Simulation summary

1. indium gallium aluminum nitride InGa₄AlN₆ (P3m1): MACE-MPA-0 (machine-learned potential) formation energy -0.6 eV atom⁻¹
2. Co-Ni-Al compound CoNi₃Al₄ (P4/mmm), at 1.5 GPa: MEAM (force field) volume 12 Å³/atom
3. strontium zinc oxide Sr₂Zn₃O₅ (Immm), at 4 GPa: optB88-vdW calculated Eg^dir 1.552 eV
4. KBiCrO3 (Imm2): GGA-PBEsol calculated density 6.569 g cm⁻³, ⟨dNN⟩ 2.046 Å, lattice parameter a 3.688 Å, unit-cell edge length b 3.848 Å, lattice parameter c 12.40 Å, mean bond length between the Bi site and its 7 nearest neighbours 2.621 Å
5. rock-salt titanium(III) nitride (Fm3̄m), at 3 GPa: GGA-PBEsol volume 9 Å³/atom; vs expt.: TiN (Fm-3m) at ambient pressure: volume = 9.51 Å³/atom (diffraction)
6. Cd3TeO6 (P21/c), +1% biaxial strain in the (001) plane: GGA-PBEsol maximum distance from O to its first-shell neighbors 1.965 Å, (001) out-of-plane strain -1.223 %
7. CN₂Ti₃ (C2/c): GFN1-xTB (tight binding) volume 9 Å³/atom
8. C₂N₃Nb₅ (R3̄m): GGA-PBEsol volume 11 Å³/atom
9. CHf₂Ta (Imm2): WC formation energy -0.1 eV atom⁻¹
10. In2SbAs (F-43m): GGA-PBEsol energy relative to the ordered P4̄m2 structure 3.438 meV atom⁻¹
11. Ga₂SSe (P6̄m2): PBE+D3(BJ) hole effective mass mh* harmonically averaged over directions 0.295 m_0
12. BaTiO3 (Amm2), +0.75% biaxial strain in the (010) plane: GGA-PBEsol me* 0.71 m_0; vs expt.: BaTiO3 (P4mm): electron mass = 6.5 m_e (n-type)
13. Y2HfTiO7 (Cm), -2% biaxial strain in the (010) plane: LDA+U hole effective mass mh* harmonically averaged over directions 1.422 m_0
14. niobium tungsten sulfide NbWS₄, atomically thin sheet, -1% in-plane uniaxial strain perpendicular to the shortest lattice vector: DFT-LDA work function φ 6.2 eV
15. Al₄SSeTe₂ (P3m1): PBE+D3(BJ) hole effective mass mh* harmonically averaged over directions 0.377 m_0
16. indium gallium nitride In₃GaN₄ (Cm), biaxially strained by +1.2% in the (100) plane: GGA-PBEsol maximum distance from Ga to its first-shell neighbors 2.051 Å, (100) out-of-plane strain -0.855 %
17. HfS₂Se₂Ti, atomically thin sheet: revTPSS valence band maximum below the vacuum level 5.7 eV
18. trigonal Se (P3221), +1% biaxial strain in the (0001) plane, other dimensions held: vdW-DF-cx elastic strain energy 0.812 meV atom⁻¹, half-trace of the in-plane stress tensor (compression negative) 0.491 GPa
19. GeSn2N4 (P21/m): MACE-MPA-0 (machine-learned potential) formation energy 0.1 eV atom⁻¹
20. BInN₂ (R3m): RPBE hole effective mass mh* harmonically averaged over directions 0.336 m_0
21. hafnium tin sulfide HfSnS₄ (Pmmn): GGA-PBEsol hole effective mass mh* harmonically averaged over directions 0.784 m_0
22. CaH₄MgO₄ (C2/m): PBE+D3(BJ) (remark: without LO-TO splitting) maximum zone-center phonon frequency (no LO-TO splitting) 3738 cm-1
23. F₂INaO₂ (Cmcm): LAK (remark: doubtful) me* 1.73 m_0
24. Ni-Pt compound NiPt (R3̄m): r²SCAN DOS near EF (about ±0.2 eV) 0.627 states/eV per atom, ⟨vF⟩ 5.438 10⁵ m/s, spin polarization P close to the Fermi level -42.57 %, largest local spin magnetic moment μ_spin 0.988 Bohr magnetons; vs expt.: Ni0.5Pt0.5 (alloy, Fm-3m): ordered moment = 0.28 μB (for Ni, magnetic diffuse neutron scattering)